Q: What does PET-OMAD-S (machine-learned potential) give for Mg2CuAlSe4 (I-42m)?
A: The bulk modulus is 56 GPa.

Q: What does PBE0 give for InGaAlSb3 (Cmc21)?
A: The theoretical minimum direct energy gap is 1.516 eV.

Task: estimate the HSEsol result for ordered CdS0.375Se0.625 (R3m).
Answer: volume per atom 26.6 Å^3/atom

Task: estimate the PET-MAD-S 1.6 (machine-learned potential) result for ordered Cd0.2Zn0.8Se0.2Te0.8 (R3m).
Answer: softest optical mode frequency at q = 0 (negative if unstable) 27.51 cm^-1

Task: estimate the PBEsol result for Be2GePbP4 (I-4).
Answer: elastic stiffness coefficient c33 129.6 GPa, elastic stiffness coefficient c44 63.11 GPa, polycrystalline Poisson's ratio ν (Hill average) 0.231, isotropic aggregate VP 5.628 km s⁻¹, transverse sound velocity vt of the polycrystalline aggregate 3.329 km s⁻¹ and elastic Debye temperature θD 412.9 K

Q: What does HSE06 give for LaScO3 (P-6m2)?
A: The volume per atom is 18.5 Å^3/atom.
As measured, LaScO3 (Pnma) has a volume of 13.31 Å³/atom (diffraction).

Q: What does PBEsol give for LuCuO2 (R-3m) (under biaxial strain of +2% in the (10-10) plane) (remark: without LO-TO splitting)?
A: The ω_max(Γ) is 651 cm^-1.

Task: estimate the PBEsol result for Rb3SbTe3 (R3m) (remark: doubtful).
Answer: relative permittivity εr (electronic contribution, averaged over directions) 5.628 and direction-averaged n(0) 2.372

Q: What does HSE06 give for ε-TaN (P-62m)?
A: The theoretical band gap is 0.00 eV.
In experiments on it, the band gap is 0 eV (ε, hexagonal, a metal, no gap).

Q: What does HSE06 give for MgLu3O (Pm-3m)?
A: The bulk modulus is 76 GPa.

Q: What does PET-OMAD-S (machine-learned potential) give for ordered Mg0.5Zn0.5S0.25Te0.5Se0.25 (Pm)?
A: The bulk modulus is 48 GPa.

Task: estimate the PBEsol result for BAl3N2As2 (P3m1).
Answer: heat of formation 0.01 eV/atom

Q: What does SevenNet-l3i5 (machine-learned potential) give for AgCuSi (F-43m) (remark: without LO-TO splitting)?
A: The ω_max(Γ) is 263 cm^-1.

Q: What does HSEsol give for GeSi2 (P3m1) (+1.2% uniaxial strain parallel to [0001])?
A: The theoretical minimum direct energy gap is 1.962 eV.

Q: What does PBEsol give for K3CuO2 (Ibam) (remark: doubtful)?
A: The hole eff. mass (directional harmonic avg.) is 7.635 m_e.

Q: What does PET-OMat-S (machine-learned potential) give for Co3PdNi8 (C2/m)?
A: The transverse sound velocity vt of the polycrystalline aggregate is 3.141 km s⁻¹ and the elastic Debye temperature θD is 466.2 K.

Q: What does r2SCAN+rVV10 give for Cs2ThBr5I (I4mm) (+1.6% uniaxial deformation along [100], cell otherwise fixed)?
A: The theoretical minimum direct energy gap is 4.110 eV.

Task: estimate the r2SCAN result for LaRhH6 (R-3m).
Answer: elastic stiffness coefficient c13 38.84 GPa, elastic stiffness coefficient c33 110.9 GPa, elastic stiffness coefficient c44 39.22 GPa, polycrystalline Poisson's ratio ν (Hill average) 0.237, isotropic aggregate VP 4.843 km s⁻¹ and transverse sound velocity vt of the polycrystalline aggregate 2.844 km s⁻¹

Task: estimate the r2SCAN+D3(BJ) result for CaCdH2O2F2 (Pm).
Answer: static εr 7.1

Q: What does HISS give for RuPd (R-3m)?
A: The volume per atom is 13.8 Å^3/atom.

Q: What does PBEsol give for CaFI (P4/nmm)?
A: The me* is 0.60 m_e.

Q: What does r2SCAN+rVV10 give for PbCd3Te4 (Cm)?
A: The theoretical minimum direct energy gap is 1.576 eV.

Q: What does TM give for Be3ZnSeTe3 (R3m)?
A: The volume per atom is 22.1 Å^3/atom.

Task: estimate the PET-MAD-S 1.6 (machine-learned potential) result for FrK3Br4 (Cmmm).
Answer: heat of formation -2.04 eV/atom

Q: What does PBEsol give for Ce3CoSn (Pm-3m)?
A: The theoretical band gap is 0.00 eV.

Task: estimate the MACE-MPA-0 (machine-learned potential) result for NbPt2 (Fd-3m).
Answer: isotropic aggregate VP 4.866 km s⁻¹, transverse sound velocity vt of the polycrystalline aggregate 2.764 km s⁻¹ and elastic Debye temperature θD 356.8 K

Task: estimate the MACE-MPA-0 (machine-learned potential) result for Sr2CdO3 (I4/mmm) (4 GPa).
Answer: volume per atom 15.6 Å^3/atom

Task: estimate the rev-vdW-DF2 result for La2CuGa (Pmm2) (remark: doubtful: it includes the strain energy of another functional's geometry).
Answer: heat of formation -0.31 eV/atom

Q: What does PET-OMAD-S (machine-learned potential) give for ordered GaAs0.2Sb0.8 (R3m)?
A: The bulk modulus is 51 GPa.

Task: estimate the LDA result for AlTlSb2 (I-42d) (remark: without LO-TO splitting).
Answer: ω_max(Γ) 312 cm^-1

Task: estimate the r2SCAN result for TlCdAsCl6 (P312).
Answer: hole eff. mass (directional harmonic avg.) 1.318 m_e

Task: estimate the PBEsol result for W4Ru (I4/mmm) (remark: without LO-TO splitting).
Answer: ω_max(Γ) 185 cm^-1